PET-OMAD-S (machine-learned potential) run on B6La (Pm-3m, #221), (111) slab, 7.2 Å slab finished: surface energy γ = 1.55 J m⁻²
r²SCAN run on AlNi (C2/m, #12), (100) slab, 10.7 Å slab finished: vacuum work function = 4.54 eV; vs experiment: AlNi (CsCl structure (B2), Pm-3m): work function = 4.81 eV ((110) face, photoemission low-energy cutoff)
GGA-PBEsol run on AlLiS2 (R3m, #160), (11-20) slab, 7.5 Å slab finished: average nearest-neighbor distance = 2.223 Å, film thickness measured between the outermost atomic centers = 6.572 Å, min. internuclear distance = 2.109 Å
MACE-MPA-0 (machine-learned potential) run on TiNbO4 (P-421m) finished: ΔE_f = -2.88 eV per atom
r2SCAN+D4 run on ordered AlP0.5As0.5 (P3m1, #156), neutral interstitial hydrogen (H_i), supercell of 48 atoms (remark: doubtful) finished: total magnetization of the cell = 0.382 Bohr magnetons, largest atomic spin magnetic moment = 0.017 Bohr magnetons
GGA-PBEsol run on BiGaInSb (R3m, #160), (11-20) slab, 4.5 Å slab finished: electron affinity (EA) = 3.77 eV
LDA run on HfN2W (P-6m2, #187) finished: density of states N(E) averaged over approximately E_F ± 0.2 eV = 0.190 states/eV per atom, Fermi velocity averaged over the Fermi surface = 2.772 10⁵ m/s
GGA-PBE run on Ga2NAs (Cm), Si substituting for As (site 4 of 4), 25% Si finished: lattice parameter along the a axis = 13.12 Å, b = 3.500 Å, unit-cell parameter c = 12.78 Å, avg. dopant–NN distance (4 neighbors) = 2.417 Å, change in average atomic volume = -1.760 %